Calculated properties

| Compound | Space group | System | Functional | Remark | Result | experiment |
|---|---|---|---|---|---|---|
| SrZn₂P₄ | I4/mmm, #139 | - | PET-MAD-S 1.6 (machine-learned potential) | - | formation energy -0.3 eV/atom | - |
| Ti₂ZnAl₃ | P6₃/mmc, #194 | - | r2SCAN+D3(BJ)-ATM+SOC | - | density of states within about 0.4 eV of the Fermi level 0.601 states/eV per atom | - |
| EuNiZnAl₂ | Fmm2, #42 | - | vdW-DF2 | - | density of states within about 0.4 eV of the Fermi level 1.759 states/eV per atom; spin polarisation near the Fermi level 64.74 %; largest spin moment on one atom 6.499 μB | - |
| Ba₃NiO₄ | I4/mmm, #139 | - | HSE06 hybrid DFT | - | lowest optical phonon at the zone centre (negative if imaginary) -43.75 cm⁻¹ | - |
| Pd₅Al | C2/m, #12 | - | HISS | - | volume 15 Å³/atom | - |
| VTaCSe2 | P3m1 | - | rVV10 | - | density of states within about 0.2 eV of the Fermi level 0.245 states/eV per atom | - |
| Cu₅Bi | C2/m, #12 | - | PET-MAD-S 1.6 (machine-learned potential) | - | lowest optical phonon at the zone centre (negative if imaginary) -32.23 cm⁻¹ | - |
| BaCu₂Ga | R3̄m, #166 | - | AM05 | - | volume 22 Å³/atom | - |
| PdCo₈ | I4/mmm, #139 | ε_biax = +3% in the (001) plane | r2SCAN+rVV10 | - | volume 11 Å³/atom | - |
| gamma′-trinickel aluminide | - | ε_biax = +2.4% in the (110) plane | r2SCAN meta-GGA | - | density of states within about 0.2 eV of the Fermi level 0.577 states/eV per atom; mean Fermi velocity 3.056 10⁵ m/s; spin polarisation near the Fermi level -62.24 %; largest spin moment on one atom 0.362 μB; energy relative to the unstrained cell 15.78 meV/atom; mean in-plane stress, positive in tension 9.200 GPa | unstrained Ni3Al (cubic Cu3Au type (L1_2), Pm-3m): ordered moment = 0.075 μB (for Ni, magnetisation) |
| CoPd | P4/mmm, #123 | - | optB88-vdW | - | net magnetic moment 1.1 μB/atom | CoPd (alloy, Fm-3m): saturation moment per atom = 1.165 μB (magnetic induction) |
| RbKNaP | F4̄3m, #216 | - | r2SCAN meta-GGA | - | volume 28 Å³/atom | - |
| ordered Mg₀.₄Zn₀.₆S₀.₈Se₀.₂ | R3m, #160 | - | DFT (PBEsol) | - | mean electron effective mass 0.17 m_e | - |
| CoSn₂ (cobalt distannide) | I4/mcm, #140 | - | DFT-LDA | - | volume 17 Å³/atom | volume = 18.42 Å³/atom (diffraction) |
| Pt₉AlGa₂ | P3̄m1, #164 | - | DFT (PBEsol) | - | volume 15 Å³/atom | - |
| ordered Sc₀.₂₅In₀.₃₇₅Ga₀.₃₇₅N | P3m1, #156 | - | r2SCAN meta-GGA | - | volume 14 Å³/atom | - |
| Zr₄RhIn | P4/mmm, #123 | - | HSE06 hybrid DFT | - | volume 21 Å³/atom | - |
| 2H-silver aluminate | - | +2.25% uniaxial strain parallel to [11̄00] | DFT (PBEsol) | - | volume 11 Å³/atom | unstrained AgAlO2 (P63/mmc): volume = 11.09 Å³/atom (diffraction) |
| B19 MoRh | Pmma, #51 | +2.4% uniaxial strain parallel to [010] | HSE06 hybrid DFT | - | density of states within about 0.2 eV of the Fermi level 0.614 states/eV per atom; mean Fermi velocity 6.024 10⁵ m/s; uniaxial stress, positive in tension 10.56 GPa | - |
| K4Au4Se3S | Pm | - | DFT (PBEsol) | - | bulk modulus 10 GPa | - |
| Ti₂FeIr₂PdAl₂ | P4̄m2, #115 | ε_biax = +2% in the (001) plane | HSE12s | - | density of states within about 0.2 eV of the Fermi level 0.397 states/eV per atom; spin polarisation near the Fermi level 18.41 %; largest spin moment on one atom 2.974 μB | - |
| Lu2Zr2S7 | Fd-3m | - | revPBE0 | - | computed smallest direct gap 2.089 eV | - |
| Rb₂MoF₄Br₂ | I4/mmm, #139 | - | HSE06 hybrid DFT | doubtful | hole mass (harmonic mean over directions) 2.570 m_e | - |
| cubic antiperovskite Ca₃SnO | - | ε_biax = +2.25% in the (110) plane | DFT-LDA | - | computed band gap 0.0 eV | - |
| Ca₂Rh₃Ni | R3̄m, #166 | +1% uniaxial strain parallel to [11̄00] | WC | - | density of states within about 0.2 eV of the Fermi level 0.918 states/eV per atom | - |
| Ta2TiNi | P4mm | - | HSE06 hybrid DFT | - | density of states within about 0.2 eV of the Fermi level 0.504 states/eV per atom; mean Fermi velocity 3.512 10⁵ m/s | - |
| SeO₃ (selenium trioxide) | R3̄c, #167 | - | r2SCAN meta-GGA | - | density 5.521 g/cm³; mean distance to the nearest neighbour 1.813 Å; lattice constant a 4.650 Å; lattice constant c 12.23 Å; mean distance from Se to its 6 nearest neighbours 1.813 Å | SeO3 (tetragonal, P-421c): density = 3.44 g/cm³ (298 K) |
| Ag2CoAl3 | P4/mmm | - | DFT (PBEsol) | - | transverse speed of sound in a polycrystal 2.755 km/s; elastic Debye temperature 378.1 K | - |
| V₂CIn | P6₃/mmc, #194 | - | DFT (PBEsol) | - | lowest optical phonon at the zone centre (negative if imaginary) 69.72 cm⁻¹ | - |
| ordered Ta₀.₂₅Nb₀.₇₅AsP | P1, #1 | - | PET-MAD-S 1.6 (machine-learned potential) | - | bulk modulus 124 GPa | - |
| MnAs₂ | Pnnm, #58 | - | DFT (PBEsol) | - | volume 15 Å³/atom | - |
| NaF (sodium fluoride) | P6₃/mmc, #194 | - | WC | - | volume 15 Å³/atom | NaF (Fm-3m): volume = 12.49 Å³/atom (341 K, diffraction) |